Task: estimate the r2SCAN+U result for HfTi<sub>3</sub>O<sub>5</sub> (Cm).
Answer: largest local moment 0.92 μ_B, saturation magnetization 0.05 T and absolute DOS spin polarization at E<sub>F</sub> 20 %

Task: estimate the r²SCAN result for Co4Sn5 (C2/m) (remark: the magnetic order is undecided).
Answer: largest local moment 1.92 μ_B and absolute DOS spin polarization at E<sub>F</sub> 54 %

Q: What does r2SCAN+U give for Ni<sub>2</sub>WO<sub>5</sub> (Cc)?
A: The largest local moment is 1.68 μ_B, the saturation magnetization is 0.00 T and the energy gain of the FM state over the most stable alternative spin configuration is -9 meV per magnetic atom.

Task: estimate the r2SCAN+rVV10 result for CoAl2Se4 (P-42c).
Answer: largest local moment 2.37 μ_B, saturation magnetization 0.00 T and energy gain of the FM state over the most stable alternative spin configuration -10 meV per magnetic atom

Task: estimate the r2SCAN+rVV10 result for Ti<sub>3</sub>PtP<sub>2</sub> (Cmcm).
Answer: largest local moment 0.57 μ_B, saturation magnetization 0.00 T, absolute DOS spin polarization at E<sub>F</sub> 1 % and energy gain of the FM state over the most stable alternative spin configuration -9 meV per magnetic atom

Q: What does r2SCANh give for FeO (P4<sub>2</sub>/mmc)?
A: The largest local moment is 3.39 μ_B, the saturation magnetization is 0.00 T and the energy gain of the FM state over the most stable alternative spin configuration is -94 meV per magnetic atom.
As measured, FeO (Fm-3m) has an ordered moment of 4.03 μB (for Fe, for the composition Fe₀.₉₉O, at 8 K, by neutron diffraction, on a powder).

Task: estimate the r2SCAN+rVV10 result for Mn<sub>3</sub>Se<sub>2</sub>S (Cmcm).
Answer: largest local moment 4.28 μ_B, saturation magnetization 0.00 T and energy gain of the FM state over the most stable alternative spin configuration -205 meV per magnetic atom

Task: estimate the r2SCAN+U+rVV10 result for PbTiO<sub>2</sub> (P4/mmm) (remark: the magnetic order is undecided).
Answer: largest local moment 0.17 μ_B, saturation magnetization 0.00 T, absolute DOS spin polarization at E<sub>F</sub> 0.00 % and energy gain of the FM state over the most stable alternative spin configuration -1 meV per magnetic atom